Compound & Space group & Functional & E$_{form}$ [eV atom⁻¹] & measured \\
\hline
V$_3$B$_4$ & Immm & r²SCAN & -0.88 & formation enthalpy -486.6 kJ/mol (298 K) \\
zircon-type ScPO4 & I41/amd & r2SCAN+rVV10 & -3.23 & - \\
Cr3S4-type Co$_3$Se$_4$ & - & r2SCAN+rVV10 & -0.32 & Co0.75Se (alloy, γ): formation enthalpy -71.4 kJ/mol (873 K result recalculated to 298 K with estimated heat capacity, isopiestic vapour pressure) \\
BiZrO$_4$ & P$\bar{1}$ & r²SCAN & -2.38 & - \\
KSrPO$_4$ & Pnma & r2SCAN+rVV10 & -2.97 & - \\
AlB2-type TaB$_2$ & - & revTPSS & -0.74 & formation enthalpy -50.2 kcal/mol \\
Zn2Te3O8 & C2/c & HSE06 & -1.17 & formation enthalpy -1722 kJ/mol, or -1.373 eV/atom (powder, 298.15 K, acid-solution calorimetry in 5 N HCl) \\
HfNiAl & P$\bar{6}$2m & r²SCAN & -0.68 & - \\
Ag$_6$RhF$_{12}$ & R$\bar{3}$ & r²SCAN & -1.41 & - \\
Hf$_2$GeC MAX phase & - & r²SCAN & -0.90 & - \\
Sc$_4$PtGa$_3$ & I4/mmm & r²SCAN & -0.81 & - \\
Hf3CS3 & P21/m & r2SCAN+rVV10 & -1.64 & - \\
Ba$_3$MnSb$_2$O$_9$ & C2/c & r2SCAN+U & -2.48 & - \\
La2InN & Cmcm & PBEsol & -0.98 & - \\
Sn(SCN)$_2$ & P$\bar{1}$ & r2SCAN+rVV10 & 0.12 & - \\
CoGa2S4 & I-4 & r²SCAN & -0.74 & - \\
beta-Ga$_2$Se$_3$ & - & r2SCAN+rVV10 & -0.69 & Ga2Se3 (phase not stated): formation enthalpy -0.841 eV/atom (298 K, emf cell) \\
HfGeO4 & I41/a & r2SCAN+rVV10 & -2.90 & - \\
Ti$_2$Ta$_2$C$_3$ & R$\bar{3}$m & r²SCAN & -0.89 & - \\
TlCaZrF$_7$ & Cmcm & r²SCAN & -3.72 & - \\
ZrInAl & I41/amd & rev-vdW-DF2 & -0.41 & - \\
Mg$_{14}$CdZnO$_{16}$ & I4/mmm & HSE06 & -2.58 & - \\
SrIn$_2$Bi$_2$ & P6$_3$/mmc & r2SCAN+rVV10 & -0.48 & - \\
LiCuGa$_2$Te$_4$ & I$\bar{4}$ & HSE06 & -0.58 & - \\
TlBa$_2$NbO$_6$ & C2/m & r²SCAN & -2.60 & - \\
Sr$_3$CaN$_2$Cl$_2$ & Cm & r²SCAN & -1.71 & - \\
CuFeGa$_4$O$_8$ & I$\bar{4}$m2 & r2SCAN+U & -1.86 & - \\
La$_3$ZnO$_6$ & Cmc2$_1$ & r²SCAN & -3.02 & - \\
Ba$_4$CaCu$_2$O$_6$(CO$_3$) & Amm2 & r2SCAN+U+rVV10 & -2.38 & - \\
Sc$_3$P & Pnma & r2SCAN+rVV10 & -0.91 & - \\
ilmenite-type CuVO$_3$ & R$\bar{3}$ & r2SCAN+rVV10 & -1.98 & - \\
CaNbO4 & P-1 & HSE06 & -2.72 & - \\